Computed values

[r2SCAN-L] beta-TaRu: atomic volume = 15.9 A^3/atom; vs observed: volume = 16.19 Å³/atom (diffraction)
[r2SCAN] triclinic Cu2HgSiS2TeSe (space group P1), (001) biaxial strain, ε = -4.5%: atomic volume = 21.3 A^3/atom